First-principles data

TiNiGe (space group P-62m, no. 189) by SOGGA → volume 13.4 Å³/atom
wolframite-type nickel(II) molybdate by DFT-HSE06 (remark: not the ground state) → volume 10.6 Å³/atom
CoPt2Pd2 (space group I4mm, no. 107) by DFT-r2SCAN → volume 14.4 Å³/atom
Zn2VN3 (space group Cmc2_1, no. 36) by PET-MAD-S 1.6+D3(BJ) (machine-learned potential) → volume 11.3 Å³/atom
gallia (space group R-3, no. 148) by DFT (LDA) → volume 9.9 Å³/atom [experiment: Ga2O3 (C2/m): volume = 10.44 Å³/atom (273 K, diffraction)]
LaLuP2 (space group R-3m, no. 166) by DFT-PBEsol → volume 23.4 Å³/atom
TiNb2Ir9 (space group P-3m1, no. 164) by DFT-PBEsol → volume 14.5 Å³/atom
Ir2RhAg (space group Pmm2, no. 25) by DFT-r2SCAN → volume 14.8 Å³/atom